Simulation summary

- orthorhombic La$_2$Cu$_5$Al$_5$ in Pmmm: DFT (r2SCAN) cell volume per atom 17.2 Å³/atom
- monoclinic Ca$_2$PtCu in P2$_1$/m: DFT (r2SCAN) cell volume per atom 23.1 Å³/atom
- rhombohedral Ni$_2$MnGeO$_6$ in R3: r2SCAN+U cell volume per atom 9.4 Å³/atom
- Pt3Ge2 in Cmcm: DFT (r2SCAN) cell volume per atom 16.2 Å³/atom; vs observed: Pt3Ge2 (Pnma): volume 15.83 Å³/atom (diffraction)
- monoclinic Ca$_2$CuIrO$_6$ in C2/m: r2SCAN+U cell volume per atom 11.8 Å³/atom
- Tl3IF2 in P21/m: r2SCAN+rVV10 cell volume per atom 27.2 Å³/atom
- tetragonal Cu$_5$Zn$_4$Al in P4/mmm: DFT (r2SCAN) cell volume per atom 12.5 Å³/atom
- tetragonal Ca$_2$IrPt$_3$Si$_4$ in P$\bar{4}$m2: DFT (r2SCAN) cell volume per atom 17.0 Å³/atom
- monoclinic K$_6$AuH$_2$F$_3$ in C2/m: DFT (r2SCAN) cell volume per atom 23.0 Å³/atom
- orthorhombic Sr$_2$Zn$_3$Si in Fmmm: DFT (r2SCAN) cell volume per atom 24.4 Å³/atom
- rhombohedral SrLaAsSe in R3m: r2SCAN+rVV10 cell volume per atom 30.2 Å³/atom
- rhombohedral Ba$_2$PdPt$_3$ in R$\bar{3}$m: DFT (r2SCAN) cell volume per atom 21.3 Å³/atom
- NaTl(SeO4)2 in C2/m: DFT (r2SCAN) cell volume per atom 14.7 Å³/atom
- Na4Mn3USe8 in R-3m: DFT (r2SCAN) cell volume per atom 23.0 Å³/atom
- rhombohedral Tl$_3$Bi$_3$PaSe$_8$ in R$\bar{3}$m: r2SCAN+rVV10 cell volume per atom 31.2 Å³/atom
- hexagonal HoHg$_2$ in P6/mmm: DFT (r2SCAN) cell volume per atom 23.4 Å³/atom; vs observed: volume 23.07 Å³/atom (diffraction)